| formula | symmetry | case | theory | volume [Å³ per atom] | experiment |
|---|---|---|---|---|---|
| Hf₂S₃Se₃Ta | P3m1 | -3.6% biaxial strain in the (0001) plane | PBE+D3(BJ) | 20.5 | - |
| Al2PSb | R3m | - | SevenNet-0+D3(BJ) (machine-learned potential) | 23.9 | - |
| Hg₃S₂Se₂Zn | P3m1 | - | GGA-PBEsol | 25.6 | - |
| rhodium aluminide (RhAl) | R3̄m | - | GGA-PBE | 14.3 | - |
| HgSeTeZn | R3m | -3% uniaxial strain along [0001] | GGA-PBE | 29.6 | - |
| InN₂Sc | P3m1 | at 6 GPa | PET-OMat-S (machine-learned potential) | 14.6 | - |
| Pb₇Sn | P3m1 | - | GGA-PBEsol | 40.4 | - |
| F₂NaRb | R3̄m | - | CHGNet 0.3.0+D3(BJ) (machine-learned potential) | 17.1 | - |
| In6P3As2Sb | P-4m2 | at 4 GPa | PET-OMAD-S (machine-learned potential) | 26.1 | - |
| Heusler Ag₂InLi | Fm3̄m | - | GGA-PBE | 18.3 | volume 17.72 Å³/atom (diffraction) |
| sinoite (disilicon dinitride oxide) | - | - | GGA-PBEsol | 12.0 | volume 11.70 Å³/atom (diffraction) |
| HfZr | P-6m2 | - | GGA-PBEsol | 22.0 | - |
| Ba₂BiNbO₆ | P4/mmm | - | GGA-PBEsol | 15.7 | - |
| Co₂Fe₂Ni₃Pt | P4mm | - | EAM (force field) | 11.4 | - |
| CdIn2GeO4 | P-3m1 | - | r2SCAN+rVV10 | 15.0 | - |
| BiTl | Pm3̄m | - | revPBE+D3(BJ) | 29.5 | - |
| AlGaLu₂O₆ | C2/m | - | GGA-PBEsol | 10.8 | - |
| Cd₂MgTe₄Zn | Cm | -1% uniaxial strain along [001] | MACE-MPA-0+D3(BJ) (machine-learned potential) | 32.8 | - |
| PdRuZn₂ | Pmm2 | +1% biaxial strain in the (010) plane | PET-MAD-S 1.6 (machine-learned potential) | 14.0 | - |
| brizziite (sodium metaantimonate) | - | - | GGA-PBE | 13.6 | volume 12.92 Å³/atom (diffraction) |
| In₆Se₇ | P2₁/m | +1.6% biaxial strain in the (001) plane | r2SCAN meta-GGA | 26.8 | unstrained In6Se7 (P21): volume 25.55 Å³/atom (diffraction) |
| Ca₆GeO₂Sn | P4/mmm | -1.2% biaxial strain in the (001) plane | SevenNet-l3i5 (machine-learned potential) | 21.7 | - |
| hafnium zirconate (HfZrO₄) | Pmmn | -2% biaxial strain in the (001) plane | GGA-PBEsol | 10.6 | - |
| InNaSe₂ | R3̄m | - | GGA-PBEsol | 23.8 | volume 23.79 Å³/atom (diffraction) |
| C₂Hf₂NNb | P3m1 | - | AM05 | 11.6 | - |
| F₂OP₂Sr₂Ti₂ | I4/mmm | - | r2SCAN meta-GGA | 17.1 | - |
| niobium-three-tin (Nb₃Sn) | P6₃/mmc | - | GGA-PBEsol | 18.4 | Nb3Sn (Pm-3n): volume 18.42 Å³/atom (diffraction) |
| Cu₅Pt | C2/m | +1% uniaxial strain along [001] | MEAM (force field) | 12.5 | - |
| AsIn₂P | P4̄m2 | +4.5% uniaxial strain along [001] | RPBE | 29.1 | - |
| Pb₅S₃Se₂ | R3̄m | +3% biaxial strain in the (0001) plane | RPBE | 30.0 | - |
| FH₂La | P6/mmm | -1% uniaxial strain along [11-20] | GGA-PBE | 17.5 | - |
| B₂CuLiSi₂ | P3̄m1 | - | PET-OMat-S (machine-learned potential) | 12.6 | - |